DFT results

Formula	Space group	Case	Functional	Remark	Result	expt.
intermetallic WMnNiAl	F4̄3m	-	HSE06 hybrid DFT	-	density of states within about 0.2 eV of the Fermi energy 0.628 states/eV per atom; Fermi velocity averaged over the Fermi surface 4.185 10⁵ m/s	-
CSi₇	R3m	-	r2SCAN meta-GGA	-	density 2.448 g/cc; average nearest-neighbor distance 2.184 Å; a-axis length 3.672 Å; unit-cell edge length c 36.35 Å; avg. NN distance at the C site (4 neighbors) 2.123 Å	-
Mg2CdZn3O6	P3m1	-	DD-r2SCANH	-	calculated band gap 4.02 eV	-
intermetallic MoPd	Pmma	-	DFT (PBEsol)	-	E_f -0.05 eV per atom	-
Ba2Zn2AsSbF2	P4mm	-1.5% uniaxial strain along [100]	r2SCAN meta-GGA	without LO-TO splitting	ω_max(Γ) 264 cm-1	-
ordered Sc₀.₅Al₀.₅N	I4₁/amd	-	mBEEF	-	calculated band gap 1.48 eV	-
intermetallic Zr₆Ga₂Al	P6̄2m	-	r2SCAN meta-GGA	-	density of states within about 0.2 eV of the Fermi energy 1.087 states/eV per atom	-
Mg₄BeS₄Te	R3m	-	DFT (PBEsol)	-	calculated direct band gap 0.980 eV	-
germanium ditelluride	Fdd2	under biaxial strain of +3% in the (001) plane	TASK	-	calculated band gap 1.35 eV	GeTe2 (amorphous): optical gap 0.85 eV (film, as-deposited by vacuum evaporation, Tauc plot)
BiAuOSe	Cmme	-	r2SCAN meta-GGA	doubtful: the gap is so narrow that the bands may be crossed or inverted	calculated direct band gap 0.627 eV	-
bismuth tungstate	Aea2	-0.75% [010] uniaxial strain	DFT (PBEsol)	without LO-TO splitting	ω_max(Γ) 970 cm-1	unstrained Bi2WO6 (orthorhombic Aurivillius, Pca21): highest zone-centre phonon 816 cm⁻¹ (powder, 300 K, Raman)
ZrTiZnN (zirconium titanium zinc nitride)	P2/m	-	HSE06 hybrid DFT	-	calculated band gap 0.00 eV	-
Hg₈S₆TeSe	Pm	-	r2SCAN+D4	-	E_f -0.24 eV per atom	-
Ag2Hg4B2Se3S5	P1	-	HSE06 hybrid DFT	-	cell volume per atom 22.0 Å3/atom	-
intermetallic Hf₂RhAu₃	P4mm	-0.5% [110] uniaxial strain	r2SCAN meta-GGA	-	cell volume per atom 17.7 Å3/atom	-
TlKSSe	I2₁2₁2₁	-	GW (G₀W₀@HSE06)	-	calculated band gap 2.08 eV	-
ZnIn3AsTe4	P1	-	PET-OMAD-S (machine-learned potential)	without LO-TO splitting	ω_max(Γ) 220 cm-1	-
rock-salt aluminum arsenide	Fm3̄m	-	GFN1-xTB (tight binding)	-	E − EZB -87.63 meV atom⁻¹	-
ZnSbAs	P3m1	-	r2SCAN meta-GGA	-	frequency of the lowest Γ-point optical mode (negative values denote imaginary frequencies) 48.52 cm-1	-
Ti3VC2N2	P4mm	-	PET-OMAD-S (machine-learned potential)	-	frequency of the lowest Γ-point optical mode (negative values denote imaginary frequencies) 186.3 cm-1	-
rhombohedral bismuth ferrite	-	under biaxial strain of +1% in the (101̄0) plane	DSH	-	calculated band gap 4.40 eV	-
intermetallic TaCoNiCu	Pmmm	constrained to the TaRuNiCu lattice	HSE06 hybrid DFT	-	density of states within about 0.2 eV of the Fermi energy 0.610 states/eV per atom; spin polarisation near the Fermi level 34.71 %; largest local magnetic moment (spin contribution) 1.825 μB	-
Li3Ti3Ir3SnSi2	Imm2	+0.75% biaxial strain in the (100) plane	r2SCAN+D3(BJ)-ATM+SOC	-	elastic strain energy 1.725 meV atom⁻¹; mean in-plane stress σ∥ (positive = tensile) 2.630 GPa	-
Li₅PS	P4/mmm	-	r2SCAN meta-GGA	-	cell volume per atom 14.1 Å3/atom	-